Calculated properties

With r²SCAN+U, we obtain for CoAl7W8O32 (Cm, No. 8) a volume of 9.9 Å³/atom. With HSE06, we obtain for MgZn2S3 (Cmc21, No. 36) a computed Eg of 3.83 eV. With r2SCAN, we obtain for a MoRu2(311) slab (Cmcm, No. 63) a workfunction of 4.72 eV. With r2SCAN, we obtain for Cd16ReSi15N32 (P1, No. 1) (remark: the magnetic order is undecided) a largest site-resolved magnetic moment of 0.56 Bohr magnetons, a saturation magnetization of 0.02 T, a spin polarization ratio at the Fermi energy (absolute value) of 77 % and a magnetic energy difference ΔE = E_other − EFM (lowest-energy other order) of 0.0 meV per magnetic atom. Calculations on a La2InO2(103) slab (I4/mmm, No. 139) with r2SCAN (remark: on (103), next to In and La) yield an Ea(H2(g) dissociative adsorption, r2SCAN) of 0.246 eV, an ETS for H2 dissociation in r2SCAN of 0.25 eV and an E_ads(dissociated H2, adjacent fragments, r2SCAN) of -1.00 eV. With r2SCAN, we obtain for Al in an interstitial position in c-Zr3N4 an effective volume of one added aluminum atom of 35.6 Å³ and a change in total cell magnetisation on addition of one aluminum atom of 0.00 Bohr magnetons. Calculations on Tl24Hg7SnBr40 (I-4m2, No. 119) with HSEsol yield a formation energy per atom of -0.77 eV atom⁻¹. With r²SCAN+U, we obtain for La2MgNiO6 (R-3, No. 148) a shear modulus G of 76 GPa and a Young's modulus E of 199 GPa. With r2SCAN, we obtain for Mo3Pd13 (Amm2, No. 38) a shear modulus G of 81 GPa and a Young's modulus E of 215 GPa. With r²SCAN+rVV10, we obtain for CuAu-ordered CuInTe2 (P-4m2) a density ρ of 6.02 g cm⁻³, an energy above the lowest-energy combination of other phases of -25 meV per atom and a cohesion energy of 3.26 eV atom⁻¹. Experiment gives CuInTe2 (I-42d) a density of 6.02 g/cm³ (298 K) and a cohesive energy of 2.78 eV per atom (mass spectrometry). With r²SCAN+rVV10, we obtain for CdGaON (Pca21) a formation energy per atom of -0.96 eV atom⁻¹. Calculations on ScZr2N (P63/mmc, No. 194) with r2SCAN yield a volume of 18.4 Å³/atom. Calculations on Ba2Cu2ZrSe5 (C2/m) with the study of doping limits (r²SCAN, against HSE06's band edges) yield a p-type Fermi level limit above Ev of -0.32 eV. Calculations on NdScSi (I4/mmm, No. 139) with r²SCAN, from the Fermi surface yield an average Drude plasma frequency of 2.22 eV. With r2SCAN, we obtain for a Zr2Ti3Si4(102) slab (P21/c, No. 14) a workfunction of 3.99 eV. Calculations on a LaSc15Mo8O48(100) slab (Fmm2, No. 42) with r2SCAN yield an E_surf of 0.87 J m⁻². With r²SCAN+rVV10, we obtain for LiCaSb (Pnma) a volume of 24.2 Å³/atom. Calculations on U(C2O4)2·2H2O (C2/c, No. 15) with HSE06 yield a computed smallest direct band-gap energy Eg,dir of 3.17 eV. With r2SCAN, we obtain for Nd2TcN3 (Immm, No. 71) a formation energy per atom of -1.18 eV atom⁻¹. Calculations on NiCu2Zn5 (I4/mmm, No. 139) with r²SCAN+rVV10 yield a formation energy per atom of -0.14 eV atom⁻¹. With r²SCAN+D4, we obtain for a 1T-ZrSe2(0001) slab (P-3m1, No. 164) a valence band maximum below the vacuum level of 5.97 eV. In experiments on ZrSe2 (P-3m1), the ionisation energy is 6.12 eV (single crystal, (001) face, photoemission). With HSE06, we obtain for In3AsTe3 (Cm) (carriers: both) a minimum vertical separation between the two highest valence bands near the VBM (HSE06) of 0.44 eV. With G0W0 with the Bethe-Salpeter equation (from r²SCAN), we obtain for spinel ZnGa2O4 (Fd-3m, No. 227) a lowest G₀W₀-BSE excitation energy at Q = 0 of 4.98 eV and a computed Eb of the optical-gap exciton of 0.23 eV. With r²SCAN+U, we obtain for Ca5MnO6 (C2/m, No. 12) a volume of 13.3 Å³/atom. With r²SCANh, we obtain for CaCo4O8 (C2/m) a magnetic moment of 0.00 μ_B/atom. With r²SCAN+D4, we obtain for CuTa2S4 (P3m1, No. 156) an E_exf per unit area of 19.71 meV/Å^2. With r2SCAN, we obtain for LaPd6Sn4 (P-6m2) a shear modulus G of 24 GPa and a Young's modulus E of 67 GPa. Calculations on Cu8Ti15IrO40 (P1, No. 1) with HSE06 (remark: the magnetic order is undecided) yield a largest site-resolved magnetic moment of 0.76 Bohr magnetons, a saturation magnetization of 0.02 T and a magnetic energy difference ΔE = E_other − EFM (lowest-energy other order) of -6 meV per magnetic atom. Calculations on NaGeSiN3 (Cm, No. 8) with HSE06+D3 yield a computed Eg of 4.84 eV. With r2SCAN, we obtain for ZrRhAs (F-43m, No. 216) a bulk modulus of 160 GPa. Calculations on an α-ZrSb2(211) slab with r2SCAN yield an E_surf of 0.90 J m⁻². With r2SCAN, we obtain for C in an interstitial position in HfTi2N2 (Immm, No. 71) a binding energy of a single interstitial C atom of 1.41 eV, an effective volume of one added carbon atom of -0.1 Å³ and a change in total cell magnetisation on addition of one carbon atom of 0.00 Bohr magnetons.